First-principles data

When NbCrCN in P3m1 ((11-20)-plane biaxial strain: +3%) is calculated with PBE, the lattice constant a is 2.908 Å, the lattice constant c is 5.689 Å, the density is 6.983 g/cm³, the mean distance to the nearest neighbour is 2.117 Å, the shortest distance from Cr to its first shell of neighbours is 2.065 Å and the longest distance from Cr to its first shell of neighbours is 2.149 Å.
We ran MACE-MPA-0 (machine-learned potential) on zinc-blende GaAs ((001)-plane biaxial strain: +1.5%) and found that its volume is 24.0 Å³/atom. Experiment gives unstrained GaAs (F-43m) a volume of 22.59 Å³/atom (diffraction).
We ran MACE-MPA-0 (machine-learned potential) on NiCuIn in P3m1 (remark: without LO-TO splitting) and found that its top optical phonon is 191 cm-1.
We ran PET-MAD-S 1.6 (machine-learned potential) on ordered InP0.2As0.6Sb0.2 in Cm and found that its volume is 29.0 Å³/atom.
We ran PET-OMat-S (machine-learned potential) on A15 V3Pt in Pm-3n (+2% uniaxial strain along [001]) and found that its volume is 14.1 Å³/atom. In experiments on unstrained V3Pt (Pm-3n), the volume is 13.89 Å³/atom (diffraction).
When Zr3GeO8 in Immm is calculated with PBEsol (remark: doubtful: it includes the strain energy of another functional's geometry), the energy of formation is -2.99 eV/atom.
We ran LAK on fluorite-type PbF2 and found that its volume is 17.8 Å³/atom. Experiment gives it a volume of 17.46 Å³/atom (diffraction).
When BaZrO2I2 in P4mm (in the unit cell of SrZrO2I2) is calculated with PBE (remark: doubtful), the hole mass (harmonic mean over directions) is 0.670 m_e.
When ordered SnHfS3.5Se0.5 in P3m1 is calculated with PBE+D3(BJ), the density is 5.534 g/cm³, the mean distance to the nearest neighbour is 2.571 Å, the lattice constant a is 3.651 Å, the lattice constant c is 23.33 Å and the mean distance from the Hf site to its 6 nearest neighbours is 2.548 Å.
When ThIr2Si2 in P4/nmm (+3% (001) biaxial strain, out-of-plane dimension fixed) is calculated with PBEsol, the density of states within about 0.2 eV of the Fermi level is 0.531 states/eV per atom, the energy relative to the unstrained cell is 40.54 meV/atom and the mean in-plane stress, positive in tension is 11.77 GPa.
We ran LDA on IrCu3 in Fm-3m and found that its calculated band gap is 0.00 eV.
When w-BN in P6_3mc (uniaxial strain ε = +2% along [1-100]) is calculated with HSE06@PBE, the calculated smallest direct gap is 9.661 eV. Experiment gives BN (hexagonal (h-BN), P63/mmc) a smallest direct gap of 6.4 eV (film, 300 K, photocurrent spectroscopy).
We ran HSE06@PBE on CdAl2S4 in I-4 and found that its calculated smallest direct gap is 4.147 eV. Experiment gives it a band gap of 4.2 eV (tetragonal, approximate).
When B20 CoSi ((001)-plane biaxial strain: +1%) is calculated with PET-OMAD-S (machine-learned potential) (remark: without LO-TO splitting), the top optical phonon is 429 cm-1. When unstrained CoSi (P213) is measured, the highest zone-centre phonon is 420 cm⁻¹ (single crystal, infrared reflectivity).
When ordered KTa0.5Nb0.5O3 in Pm is calculated with r2SCAN, the calculated band gap is 2.33 eV. In the lab, KTa0.5Nb0.5O3 (alloy) shows a band gap of 3.6 eV.
We ran PBE on RuNiSi2 in P4/mmm (remark: without LO-TO splitting) and found that its top optical phonon is 428 cm-1.
When ordered YIn0.5Ga0.5O3 in P-6m2 (under an applied pressure of 12 GPa) is calculated with PBE, the calculated band gap is 2.56 eV.
We ran PBEsol on ordered MgS0.5Te0.5 in P3m1 (remark: doubtful) and found that its volume is 27.5 Å³/atom.
When Ti2MnFe in P4/mmm ((001)-plane biaxial strain: +0.75%) is calculated with PBE, the net moment is 0.14 μB/atom.
When ScAl2BN4 in Pm is calculated with PBE, the mean distance from the Sc site to its 4 nearest neighbours is 2.042 Å.
When ordered PbSe0.25S0.25Te0.5 in P4/mmm (strained +4.5% in shear between [001] and [110]) is calculated with r2SCAN, the energy relative to the unstrained cell is 3.372 meV/atom and the shear stress is 0.756 GPa.
We ran PBEsol on BaPbZr2O6 in Amm2 (-3% (100) biaxial strain, out-of-plane dimension fixed) and found that its mean electron mass is 0.70 m_e.
When CoNi3Si4 in Pm is calculated with GFN1-xTB (tight binding), the volume is 13.3 Å³/atom.
We ran PBE on Ba2MnSnO6 in P-3m1 (remark: doubtful) and found that its hole mass (harmonic mean over directions) is 2.819 m_e.
We ran PBE+U on Na4Fe3O6 in C2/m and found that its volume is 14.7 Å³/atom.
When B20 NiSi in P2_13 is calculated with PBE, the density of states within about 0.2 eV of the Fermi level is 0.342 states/eV per atom.
When CrPdOSe in Pm is calculated with PBEsol, the density of states within about 0.4 eV of the Fermi level is 0.600 states/eV per atom and the largest spin moment on one atom is 2.351 μB.
When ordered InTe0.5Se0.25S0.25 in P3m1 is calculated with PET-OMAD-S+D3(BJ) (machine-learned potential) (remark: without LO-TO splitting), the top optical phonon is 245 cm-1.
When Ge2SiC in R3m (at 9 GPa) is calculated with PBE, the density is 5.281 g/cm³, the mean distance to the nearest neighbour is 2.046 Å, the shortest distance from C to its first shell of neighbours is 1.817 Å, the longest distance from C to its first shell of neighbours is 2.069 Å and the change in volume is -10.75 %.
When InGa2PAs2 in Imm2 is calculated with r2SCAN, the hole mass (harmonic mean over directions) is 0.146 m_e, the shear modulus (Hill average) is 42.70 GPa, the Young's modulus (Hill average) is 106.8 GPa, the Poisson's ratio (Hill average) is 0.251 and the Vickers hardness (empirical estimate) is 6.448 GPa.
When SnGeSi2Se8 in P3 is calculated with PBE, the calculated band gap is 0.00 eV.
We ran PET-OMat-S (machine-learned potential) on Au2SiS3 in Cc and found that its lowest optical phonon at the zone centre (negative if imaginary) is 20.37 cm⁻¹.